{"compound": "rhodium tungsten oxide (Rh2WO6)", "space_group": "P42/mnm", "system": "(001) surface plane, 13.5 Å thick film", "method": "HSE06", "theoretical minimum vertical band gap [eV]": 0.866}
{"compound": "sodium silver chloride (Na2AgCl3)", "space_group": "Immm", "system": "(001) surface plane, 11.7 Å thick film", "method": "HSEsol", "theoretical minimum vertical band gap [eV]": 4.020}
{"compound": "ordered Cd0.25Zn0.75S", "space_group": "Cm", "system": "(010) surface plane, 9.6 Å thick film", "experimental value": "Cd0.25Zn0.75S (alloy, P63mc): band gap 3.2 eV (film, optical absorption)", "method": "PBEsol", "theoretical minimum vertical band gap [eV]": 2.265}
{"compound": "lithium barium zirconium sulfide (Li2Ba2ZrS5)", "space_group": "C2/m", "method": "r2SCAN", "theoretical minimum vertical band gap [eV]": 1.649}